formula, space group, functional, atomic volume [Å³ per atom], experiment
InGaO₃, "Cmc2₁, no. 36", HSE06+D3(BJ), 12.2, InGaO3 (P63/mmc): volume 11.42 Å³/atom (diffraction)